DFT results

MgAl (Pm-3m) was studied in MACE-MPA-0 (machine-learned potential), where its average volume per atom equals 19 Å³ per atom.
Within r2SCAN, ZrTiSi2O8 (P321) (P321 order with 0% unlike pairs) is found to have an average volume per atom of 19 Å³ per atom.
HgAlGaS4 (P2) was studied in MACE-MPA-0 (machine-learned potential), where its average volume per atom equals 24 Å³ per atom.
Within LDA, CuSnO2 (P4mm) (+1% biaxial strain in the (001) plane) is found to have an average volume per atom of 15 Å³ per atom.
wurtzite BeS (P63mc) was studied in r2SCAN, where its average volume per atom equals 15 Å³ per atom.
Within r2SCAN, BaCaZr2O6 (Amm2) is found to have an average volume per atom of 15 Å³ per atom.
Within GFN1-xTB (tight binding), Ga3AlN4 (P3m1) is found to have an average volume per atom of 13 Å³ per atom.
Within PET-OMat-S (machine-learned potential), Na2Al2SiSb (P4mm) is found to have an average volume per atom of 24 Å³ per atom.
SnZnO2 (Pm) (at 1.5 GPa) was studied in rev-vdW-DF2, where its average volume per atom equals 17 Å³ per atom.
Within CHGNet 0.3.0 (machine-learned potential), Ge2Sb2Te5 (Cm) (+1% biaxial strain in the (001) plane) is found to have an average volume per atom of 32 Å³ per atom.
PbCd4S4Se (I-4m2) (+3% biaxial strain in the (100) plane) was studied in SevenNet-l3i5+D3(BJ) (machine-learned potential), where its average volume per atom equals 29 Å³ per atom.
Mg2ZnO3 (Immm) (-2.4% biaxial strain in the (010) plane) was studied in rigid-ion Morse (force field), where its average volume per atom equals 9 Å³ per atom.
Within SevenNet-0 (machine-learned potential), InGa2Sb3 (Cm) is found to have an average volume per atom of 32 Å³ per atom.
Within r2SCAN, CV2 (P-3m1) is found to have an average volume per atom of 11 Å³ per atom. Experimentally, CV2 (Pbcn) has a volume of 10.99 Å³/atom (diffraction).
TaNb3Co8 (R3m) was studied in CHGNet 0.3.0 (machine-learned potential), where its average volume per atom equals 13 Å³ per atom.
Within PBE, Sr2ZrRuO6 (P4/mbm) is found to have an average volume per atom of 13 Å³ per atom.
Mo2S3Se (P3m1) (-1.5% uniaxial strain along [1-100]) was studied in PBE+D3(BJ), where its average volume per atom equals 18 Å³ per atom.
InGaSe3 (P63/mmc) was studied in SevenNet-0 (machine-learned potential), where its average volume per atom equals 26 Å³ per atom.
HfTi2O6 (P-3m1) was studied in MACE-MPA-0 (machine-learned potential), where its average volume per atom equals 10 Å³ per atom.
Within PET-OMat-S (machine-learned potential), MnCrF4 (Cmmm) is found to have an average volume per atom of 14 Å³ per atom.
MgGa2O4 (I4/mmm) was studied in r²SCAN+rVV10, where its average volume per atom equals 10 Å³ per atom.
Within MACE-MPA-0 (machine-learned potential), PbSi3CGe3 (R3m) (at 6 GPa) (remark: doubtful: it relaxed to a cell whose proportions differ from the given one's by over 8%) is found to have an average volume per atom of 19 Å³ per atom.
Li2CuP (Cmcm) was studied in PET-OMat-S (machine-learned potential), where its average volume per atom equals 15 Å³ per atom. Experiment gives Li2CuP (P-3m1) a volume of 13.68 Å³/atom (diffraction).
TaWCo6 (P4/mmm) (-3.6% uniaxial strain along [110]) was studied in PET-OMat-S (machine-learned potential), where its average volume per atom equals 12 Å³ per atom.
Within LDA, PdPt2Ni (Pmmm) (-2.4% uniaxial strain along [010]) (remark: doubtful) is found to have an average volume per atom of 13 Å³ per atom.
Pb2SO5 (C2/m) was studied in PBE, where its average volume per atom equals 17 Å³ per atom. In the lab, it shows a volume of 15.39 Å³/atom (diffraction).
Ba4HfSnTi2O12 (Amm2) was studied in PBEsol, where its average volume per atom equals 14 Å³ per atom.
Within PBE, MgLuIn3Tl3 (P-4m2) (+0.5% biaxial strain in the (001) plane) is found to have an average volume per atom of 27 Å³ per atom.
Within Stillinger-Weber (force field), Cd2HgTe3 (P3m1) is found to have an average volume per atom of 34 Å³ per atom.
Within PBEsol, Mg2SnSiN4 (I-4) (+4.5% biaxial strain in the (001) plane) is found to have an average volume per atom of 12 Å³ per atom.
tetragonal Mo2B (I4/mcm) was studied in LDA, where its average volume per atom equals 12 Å³ per atom. Measurements on it find a volume of 12.15 Å³/atom (diffraction).
bct Sn (I4/mmm) was studied in LAK, where its average volume per atom equals 30 Å³ per atom. Measurements on it find a volume of 29.51 Å³/atom (diffraction).